Computed values

Formula & Symmetry & Case & Theory & Result & experiment \\
\hline
trigonal BaHfAs₂O₈ & P-3 & - & MACE-MPA-0+D3(BJ) (machine-learned potential) & softest optical mode frequency at q = 0 (negative if unstable) 58.51 cm⁻¹ & - \\
bridgmanite (MgSiO3) & Pnma & - & DFT-PBEsol & softest optical mode frequency at q = 0 (negative if unstable) 173.3 cm⁻¹; mean electronic dielectric constant ε∞ 3.423; n∞ (orientational average) 1.850 & refractive index 1.724 (orthorhombic perovskite, single crystal, at 589 nm, middle principal value); MgSiO3 (Pbca): electronic permittivity 2.66 (along c, 60 K, polarised infrared reflectance) \\
monoclinic BiSbTe₅ & Cm & -2% [010] uniaxial strain & r2SCAN+D3(BJ) & softest optical mode frequency at q = 0 (negative if unstable) 32.03 cm⁻¹ & - \\
tetragonal ordered Cd₀.₂₅Zn₀.₇₅O & P-4m2 & - & BLYP & softest optical mode frequency at q = 0 (negative if unstable) 73.03 cm⁻¹ & - \\
HgSc2SeTe3 & P1 & - & DFT-r2SCAN & softest optical mode frequency at q = 0 (negative if unstable) 26.23 cm⁻¹; mean electronic dielectric constant ε∞ 7.386; n∞ (orientational average) 2.718 & - \\
rhombohedral ordered Sn₀.₃₇₅Si₀.₆₂₅ & R3m & - & DFT-PBEsol & softest optical mode frequency at q = 0 (negative if unstable) 33.99 cm⁻¹ & - \\
tetragonal CsRb₂Au₃ & P4/mmm & - & DFT-r2SCAN & softest optical mode frequency at q = 0 (negative if unstable) 30.53 cm⁻¹ & - \\
monoclinic Y₂C₃N₆ & C2/m & ε_biax = -3% in the (001) plane & DFT-HSE06 & softest optical mode frequency at q = 0 (negative if unstable) 117.2 cm⁻¹ & - \\
cubic MgZnGe & F-43m & - & GAM & softest optical mode frequency at q = 0 (negative if unstable) 147.6 cm⁻¹ & - \\
rhombohedral Sr₃LaY₃O₉ & R3 & - & DFT-PBEsol & softest optical mode frequency at q = 0 (negative if unstable) 59.27 cm⁻¹; mean electronic dielectric constant ε∞ 4.043; n∞ (orientational average) 2.011; Δn (ne − no) 0.019 & - \\
Zr2InN & P63/mmc & - & HSE12 & softest optical mode frequency at q = 0 (negative if unstable) 67.49 cm⁻¹ & - \\
NaGaO2 & R-3m & +2% biaxial strain in the (0001) plane & DFT-PBEsol & softest optical mode frequency at q = 0 (negative if unstable) 163.6 cm⁻¹; mean electronic dielectric constant ε∞ 3.655; n∞ (orientational average) 1.912; Δn (ne − no) -0.217 & - \\